Computed values

PBE+U run on MnSe (space group R-3m), I substituting for Se, 1 in 14 (remark: doubtful) finished: net spin moment of the cell = 0.002 μB, largest spin moment on one atom = 4.465 μB
AM05 run on ordered GaAs0.5Sb0.5 (space group Pmm2), Sn substitutional on As (Sn_As) (site 3 of 3), 8.33% Sn-doped finished: calculated gap between filled and empty levels = 0.000 eV
r²SCAN run on CsCl-type RhAl, (110) face, 8.5 Å thick finished: surface energy = 2.0 J/m²
PBE run on ordered ZnS0.6Se0.4 (space group Cm), Ga substitutional on Zn (Ga_Zn) (site 3 of 5), 6.67% Ga-doped finished: lattice constant a = 13.12 Å, lattice constant b = 3.959 Å, lattice constant c = 9.677 Å, mean distance from the doped site to its 4 nearest neighbours = 2.497 Å, change in volume per atom = 1.716 %
PBEsol run on Mg2PtAg (space group P4/mmm), (110) face, 8.8 Å thick finished: work function = 4.1 eV
LDA run on ordered Bi2S1.5Te1.5 (space group Cm), (010) face, 4.2 Å thick finished: ionization potential = 4.8 eV
PBE run on Fe5PtNi4 (space group P2/m), Cu substitutional on Ni (Cu_Ni) (next to 8 Fe, 3 Ni and 1 Pt), 12.5% Cu-doped finished: lattice constant a = 4.458 Å, lattice constant b = 2.580 Å, lattice constant c = 10.54 Å, mean distance from the doped site to its 12 nearest neighbours = 2.581 Å, change in volume per atom = 0.486 %
SevenNet-l3i5 (machine-learned potential) run on ordered LiGa0.5In0.5O2 (space group C2221) finished: volume = 13 Å³ per atom
r2SCAN+D3(BJ) run on D019 LaAl3 (remark: doubtful) finished: density of states within about 0.2 eV of the Fermi level = 0.292 states/eV per atom
rVV10 run on Mo4S6TeSe (space group Cm), neutral S-on-Mo antisite (site 4 of 4), 24-atom cell, from the pure elements (remark: doubtful: it includes the strain energy of another functional's geometry) finished: defect formation energy = 4.7 eV
PBE+D3(BJ) run on CdHfCl6 (space group R3), isolated sheet, 3 monolayers finished: mean distance to the nearest neighbour = 2.489 Å, height between the outermost atoms = 14.71 Å, mean spacing of the layers = 5.907 Å
PBEsol run on C40 TaSi2 (space group P6222) finished: density of states within about 0.2 eV of the Fermi level = 0.368 states/eV per atom
SevenNet-l3i5 (machine-learned potential) run on Fe2CoPd (space group P4/mmm) (remark: doubtful: it relaxed to a cell whose proportions differ from the given one's by over 8%) finished: shear modulus (Hill average) = 60.26 GPa, Young's modulus (Hill average) = 159.2 GPa, elastic constant C11 = 263.8 GPa, elastic constant C12 = 36.44 GPa, elastic constant C13 = 133.9 GPa, elastic constant C33 = 203.2 GPa
PBEsol run on MnWO4 (space group P2/c) finished: volume = 11 Å³ per atom [lab value: volume 11.58 Å³/atom (diffraction)]
PBEsol run on FeCo2Si6 (space group P-3m1), (10-10) surface, 9.8 Å film (remark: doubtful) finished: mean distance to the nearest neighbour = 2.269 Å, distance between the film's outermost nuclei = 8.646 Å, shortest distance between two atoms = 2.234 Å
LDA run on 2H-WTe2 (space group P63/mmc) finished: mean electron mass = 0.43 electron masses
PBEsol run on NaCl-type InTe, (001) face, 15.4 Å thick finished: mean distance to the nearest neighbour = 3.037 Å, distance between the film's outermost nuclei = 12.89 Å, shortest distance between two atoms = 2.978 Å
PET-MAD-S 1.6 (machine-learned potential) run on fcc Au, (111) face, 9.4 Å thick finished: surface energy = 0.8 J/m² [lab value: Au (Fm-3m): mean surface energy 1.4 J/m² (solid-vapor)]
PBEsol run on Nb3Te4 (space group P63/m), (0001) face, 9.0 Å thick finished: surface energy = 1.0 J/m²
PBE+D3 run on Ga2SbBi (space group R3m), (11-20) face, 11.2 Å thick finished: ionization potential = 4.3 eV
PBE run on ordered Sn0.5Ge0.5 (space group C2/m), Si substitutional on Ge (Si_Ge), 16.7% Si doping, +4.5% biaxial strain in the (010) plane finished: density of states within about 0.4 eV of the Fermi level = 0.428 states/eV per atom
PBEsol run on ordered YIn0.5Ga0.5O3 (space group R3) finished: static permittivity = 16
PET-OMat-S (machine-learned potential) run on LaY (space group R3m), (11-20) face, 3.7 Å thick finished: surface energy = 1.0 J/m²
MACE-MPA-0 (machine-learned potential) run on CaMgS2 (space group R-3m) finished: energy of formation = -1.8 eV per atom